First-principles data

Calculations on Pb2CdSnTe4 (space group P4mm) with PBEsol yield a cell volume per atom of 31.3 Å³/atom. Calculations on Au2SbSn (space group Pm) with MACE-MPA-0 (machine-learned potential) yield a formation energy from the elements of -0.11 eV per atom. Calculations on Y2H2ClI3 (space group P3m1) with r2SCAN+D3(BJ) yield a hole effective mass (harmonic mean over directions) of 1.181 mₑ. With PBEsol, we obtain for Cu2MgGeTe4 (space group I-42m) a cell volume per atom of 27.9 Å³/atom. With PBEsol, we obtain for L12 Pt3Cr (space group Pm-3m) a formation energy from the elements of -0.24 eV per atom. With PET-OMat-S+D3(BJ) (machine-learned potential), we obtain for Ca4AsBiO (space group I4mm) a cell volume per atom of 24.2 Å³/atom. Calculations on NaCl-type AlP with PBEsol yield a maximum zone-centre phonon frequency ω_max of the modelled cell of 315.4 cm^-1. With rVV10, we obtain for Te2O3F2 (space group P-1) (+2% (001) biaxial strain) a cell volume per atom of 15.0 Å³/atom. Calculations on FeGaSi (space group F-43m) with r²SCAN (remark: doubtful: a missing or small moment may come from starting with too little spin, or none) yield a near-Fermi-level density of states (DOS, window half-width ≈ 0.2 eV) of 0.777 states/eV per atom and a mean Fermi velocity ⟨v_F⟩ of 4.450 10⁵ m/s. Calculations on W2Cu3Zn (space group P4/mmm) (on the lattice of W2Ir3Zn) with r²SCAN yield an average nearest-neighbour interatomic distance of 2.693 Å and an average nearest-neighbor distance at the 12-coordinate Cu site of 2.739 Å. With r²SCAN, we obtain for Cd4Mg2S5Se (space group Pmm2) a calculated band gap E_g of 1.03 eV. Calculations on Zn3MgS4 (space group P-43m) with GW (G0W0@r2SCAN) yield a calculated smallest valence-to-conduction band gap at the same k-point of 3.902 eV. In experiments on Zn0.75Mg0.25S (alloy, P63mc), the band gap is 3.95 eV (film, 300 K, optical transmission). With HSE12, we obtain for Bi2HgInSb2 (space group Pm) a near-Fermi-level density of states (DOS, window half-width ≈ 0.2 eV) of 0.389 states/eV per atom. Calculations on InAgTe2O8 (space group C2/m) (+3% (001) biaxial strain) with r2SCAN+SOC (remark: doubtful: it relaxed to a cell whose proportions differ from the given one's by over 8%) yield a calculated band gap E_g of 0.28 eV. Calculations on SiGe3C4 (space group P-43m) with PET-OMAD-S (machine-learned potential) yield a longitudinal sound velocity v_l (polycrystalline) of 8.530 km/s, a polycrystalline shear wave velocity of 5.313 km/s and an elastic Debye temperature θ_D of 772.7 K. With r²SCAN, we obtain for PtCoWTi (space group Pmmm) a cell volume per atom of 14.0 Å³/atom.